Calculated properties

Calculations on tetragonal Ga3Cs in No. 119 with r2SCAN yield a high-frequency dielectric constant ε∞ of 28.1, an ionic permittivity of 3.15, a n of 5.30, a birefringence magnitude of 0.982, a below-bandgap Fresnel reflectance of 0.466 and an αe of 22.4 Å³ per formula unit.
Calculations on orthorhombic Y2SrO4 in No. 63 with r2SCAN yield a high-frequency dielectric constant ε∞ of 3.82, an ionic permittivity of 14.2, a n of 1.96, a birefringence magnitude of 0.072, a below-bandgap Fresnel reflectance of 0.104 and an αe of 12.0 Å³ per formula unit.
With r2SCAN, we obtain for monoclinic BiBaO3 in No. 12 a high-frequency dielectric constant ε∞ of 8.43, an ionic permittivity of 26.2, a n of 2.90, a birefringence magnitude of 0.123, a below-bandgap Fresnel reflectance of 0.238 and an αe of 14.1 Å³ per formula unit. Experiment gives BiBaO3 (C2/m) an electronic permittivity of 5 (fit of reflectivity spectra).
Calculations on cubic Mg4P6ON12 in No. 217 with r2SCAN yield a high-frequency dielectric constant ε∞ of 3.64, an ionic permittivity of 3.85, a n of 1.91, a birefringence magnitude of 0.000, a below-bandgap Fresnel reflectance of 0.097 and an αe of 29.6 Å³ per formula unit.
With r2SCAN, we obtain for orthorhombic Al6Sr2O11 in No. 58 a high-frequency dielectric constant ε∞ of 2.89, an ionic permittivity of 7.82, a n of 1.70, a birefringence magnitude of 0.011, a below-bandgap Fresnel reflectance of 0.067 and an αe of 20.8 Å³ per formula unit.
With r2SCAN, we obtain for orthorhombic BeKPO4 in No. 33 a high-frequency dielectric constant ε∞ of 2.40, an ionic permittivity of 4.11, a n of 1.55, a birefringence magnitude of 0.006, a below-bandgap Fresnel reflectance of 0.046 and an αe of 6.64 Å³ per formula unit.
Calculations on YInSe2 in R3m with r2SCAN and r2SCAN+rVV10 yield a high-frequency dielectric constant ε∞ of 8.82, an ionic permittivity of 26.0, a n of 2.97, a birefringence magnitude of 0.273, a below-bandgap Fresnel reflectance of 0.246 and an αe of 19.5 Å³ per formula unit.
With HSE06, we obtain for triclinic C16H20CoO10 in No. 2 a high-frequency dielectric constant ε∞ of 2.83, a n of 1.68, a birefringence magnitude of 0.376, a below-bandgap Fresnel reflectance of 0.065 and an αe of 35.9 Å³ per formula unit.
With HSE06, we obtain for monoclinic K2MoO6Se in No. 14 a high-frequency dielectric constant ε∞ of 2.85, a n of 1.69, a birefringence magnitude of 0.075, a below-bandgap Fresnel reflectance of 0.066 and an αe of 14.9 Å³ per formula unit.
Calculations on Ba2MgHfS5 in Cmc21 with r2SCAN and r2SCAN+rVV10 yield a high-frequency dielectric constant ε∞ of 5.41, an ionic permittivity of 19.0, a n of 2.33, a birefringence magnitude of 0.209, a below-bandgap Fresnel reflectance of 0.159 and an αe of 32.2 Å³ per formula unit.
Calculations on Mn3B7O13F boracite with HSE06 yield a high-frequency dielectric constant ε∞ of 2.77, a n of 1.66, a birefringence magnitude of 0.040, a below-bandgap Fresnel reflectance of 0.062 and an αe of 20.3 Å³ per formula unit.
Calculations on orthorhombic RuSbAs in No. 31 with r2SCAN yield a high-frequency dielectric constant ε∞ of 21.6, an ionic permittivity of 12.7, a n of 4.64, a birefringence magnitude of 0.875, a below-bandgap Fresnel reflectance of 0.417 and an αe of 12.0 Å³ per formula unit.
Calculations on orthorhombic SrTeO4 in No. 60 with r2SCAN yield a high-frequency dielectric constant ε∞ of 3.12, an ionic permittivity of 6.15, a n of 1.77, a birefringence magnitude of 0.121, a below-bandgap Fresnel reflectance of 0.077 and an αe of 9.16 Å³ per formula unit.
With HSE06, we obtain for monoclinic V3CaO5 in No. 11 a high-frequency dielectric constant ε∞ of 5.85, a n of 2.42, a birefringence magnitude of 0.495, a below-bandgap Fresnel reflectance of 0.172 and an αe of 14.0 Å³ per formula unit.
With HSE06, we obtain for monoclinic Re2La3O10 in No. 12 a high-frequency dielectric constant ε∞ of 5.53, a n of 2.35, a birefringence magnitude of 0.472, a below-bandgap Fresnel reflectance of 0.163 and an αe of 28.8 Å³ per formula unit.
With HSE06, we obtain for triclinic SrAl2P4O14 in No. 2 a high-frequency dielectric constant ε∞ of 2.60, a n of 1.61, a birefringence magnitude of 0.028, a below-bandgap Fresnel reflectance of 0.055 and an αe of 19.9 Å³ per formula unit.
Calculations on monoclinic CaGe4O9 in No. 5 with r2SCAN yield a high-frequency dielectric constant ε∞ of 3.27, an ionic permittivity of 8.37, a n of 1.81, a birefringence magnitude of 0.030, a below-bandgap Fresnel reflectance of 0.083 and an αe of 17.5 Å³ per formula unit.
Calculations on monoclinic ZrYF7 in No. 4 with HSE06 yield a high-frequency dielectric constant ε∞ of 2.14, a n of 1.46, a birefringence magnitude of 0.011, a below-bandgap Fresnel reflectance of 0.035 and an αe of 9.17 Å³ per formula unit.
With HSE06, we obtain for monoclinic ZnSr2O3 in No. 15 a high-frequency dielectric constant ε∞ of 3.50, a n of 1.87, a birefringence magnitude of 0.044, a below-bandgap Fresnel reflectance of 0.092 and an αe of 9.81 Å³ per formula unit.
Calculations on monoclinic HfLi2O3 in No. 15 with HSE06 yield a high-frequency dielectric constant ε∞ of 3.57, a n of 1.89, a birefringence magnitude of 0.110, a below-bandgap Fresnel reflectance of 0.095 and an αe of 6.57 Å³ per formula unit.
Calculations on triclinic CuGd3O6 in No. 2 with HSE06 yield a high-frequency dielectric constant ε∞ of 4.71, a n of 2.17, a birefringence magnitude of 0.371, a below-bandgap Fresnel reflectance of 0.136 and an αe of 17.6 Å³ per formula unit.
With HSE06, we obtain for CaTi2O4-type Cr2FeO4 a high-frequency dielectric constant ε∞ of 5.39, a n of 2.32, a birefringence magnitude of 0.069, a below-bandgap Fresnel reflectance of 0.158 and an αe of 9.51 Å³ per formula unit. As measured, Cr2FeO4 (chromite, Fd-3m) has a refractive index of 2.16 (at 589 nm).
With r2SCAN+U and HSE06, we obtain for orthorhombic VCdO3 in No. 62 a high-frequency dielectric constant ε∞ of 4.03, an ionic permittivity of 5.48, a n of 2.01, a birefringence magnitude of 0.032, a below-bandgap Fresnel reflectance of 0.112 and an αe of 8.05 Å³ per formula unit.
With r2SCAN+U and HSE06, we obtain for alpha-MnMoO4 in C2/m a high-frequency dielectric constant ε∞ of 3.65, an ionic permittivity of 4.81, a n of 1.91, a birefringence magnitude of 0.087, a below-bandgap Fresnel reflectance of 0.098 and an αe of 9.66 Å³ per formula unit. Experiment gives it a refractive index of 2.11 (mean index, strongly birefringent).
Calculations on hexagonal AlZnLa3S7 in No. 173 with r2SCAN yield a high-frequency dielectric constant ε∞ of 6.14, an ionic permittivity of 9.23, a n of 2.48, a birefringence magnitude of 0.092, a below-bandgap Fresnel reflectance of 0.180 and an αe of 42.2 Å³ per formula unit.
Calculations on triclinic C14H8Ag2N8 in No. 2 with r2SCAN and r2SCAN+rVV10 yield a high-frequency dielectric constant ε∞ of 3.47, an ionic permittivity of 1.86, a n of 1.86, a birefringence magnitude of 0.601, a below-bandgap Fresnel reflectance of 0.091 and an αe of 37.3 Å³ per formula unit.
With HSE06, we obtain for triclinic KSbSe2 in No. 2 a high-frequency dielectric constant ε∞ of 6.43, a n of 2.54, a birefringence magnitude of 0.670, a below-bandgap Fresnel reflectance of 0.189 and an αe of 18.6 Å³ per formula unit.
With r2SCAN, we obtain for GaNbO4 in C2/m a high-frequency dielectric constant ε∞ of 4.22, an ionic permittivity of 10.9, a n of 2.05, a birefringence magnitude of 0.122, a below-bandgap Fresnel reflectance of 0.119 and an αe of 9.22 Å³ per formula unit.
Calculations on orthorhombic K2SiP2 in No. 72 with HSE06 yield a high-frequency dielectric constant ε∞ of 4.89, a n of 2.21, a birefringence magnitude of 0.450, a below-bandgap Fresnel reflectance of 0.142 and an αe of 18.0 Å³ per formula unit.
With r2SCAN+U and HSE06, we obtain for hexagonal TiMn2Ba3O9 in No. 194 a high-frequency dielectric constant ε∞ of 5.52, an ionic permittivity of 30.9, a n of 2.35, a birefringence magnitude of 0.170, a below-bandgap Fresnel reflectance of 0.162 and an αe of 27.3 Å³ per formula unit.
With r2SCAN+U and HSE06, we obtain for tetragonal MoZrO4 in No. 141 (remark: has imaginary modes) a high-frequency dielectric constant ε∞ of 5.80, a n of 2.41, a birefringence magnitude of 0.026, a below-bandgap Fresnel reflectance of 0.171, an αe of 9.28 Å³ per formula unit and a highest polar LO phonon frequency of 664 1/cm.
With r2SCAN and r2SCAN+rVV10, we obtain for monoclinic C6H4CdN4S2 in No. 11 a high-frequency dielectric constant ε∞ of 3.18, an ionic permittivity of 1.95, a n of 1.78, a birefringence magnitude of 0.324, a below-bandgap Fresnel reflectance of 0.079 and an αe of 23.1 Å³ per formula unit.